Q: What does HSE give for Li₃NaO₄Sr₂ (space group #8)?
A: The theoretical band gap is 5.1 eV.

Experiment gives LiMgPdSn (F-43m) a volume of 16.54 Å³/atom (diffraction).
Q: What does HISS give for LiMgPdSn (space group #216)?
A: The volume is 17 Å³/atom.

Task: estimate the r²SCAN result for Sc2HfCu (space group P4/mmm).
Answer: density of states within about 0.2 eV of the Fermi level 1.030 states/eV per atom and mean Fermi velocity 2.775 10⁵ m/s

Q: What does r²SCAN give for AlB2-type ScZn₂?
A: The resistivity times mean free path, ρλ (in the basal plane) is 12.84 10⁻¹⁶ Ω m² and the resistivity times mean free path, ρλ (along c) is 6.731 10⁻¹⁶ Ω m².

Q: What does HSE give for GePtV (space group #11)?
A: The density of states within about 0.2 eV of the Fermi level is 0.327 states/eV per atom.

Q: What does DFT-LDA give for PbSe2 (space group I4/mcm) (at 1.5 GPa)?
A: The volume is 25 Å³/atom.

Task: estimate the TASK result for CsHgNaSe₂ (space group #119) (at the lattice parameters of CsNaHgTe₂).
Answer: theoretical band gap 1.5 eV

Q: What does GGA-PBEsol give for Fe₂Pt (space group #227)?
A: The formation energy is -0.1 eV/atom.

Task: estimate the PET-OMat-S+D3(BJ) (machine-learned potential) result for Cd₂S₂Te₃Zn₃ (space group #160) ((0001) plane strained biaxially by +2.4%) (remark: without LO-TO splitting).
Answer: highest zone-center phonon 306 cm-1

Task: estimate the HSE06+BSE result for Sc2ZnGeO6 (space group R3) (+3.6% shear strain between [11-20] and [1-100]).
Answer: refractive index at 589 nm with excitons 2.130

Task: estimate the PET-OMat-S (machine-learned potential) result for GaVZn₂ (space group #123).
Answer: elastic constant C44 74.47 GPa, Poisson's ratio (Hill average) 0.259, longitudinal speed of sound in a polycrystal 5.207 km/s, transverse speed of sound in a polycrystal 2.971 km/s and elastic Debye temperature 405.8 K

Task: estimate the HISS result for Ni₅Sc (space group #216) (remark: without LO-TO splitting).
Answer: highest zone-center phonon 406 cm-1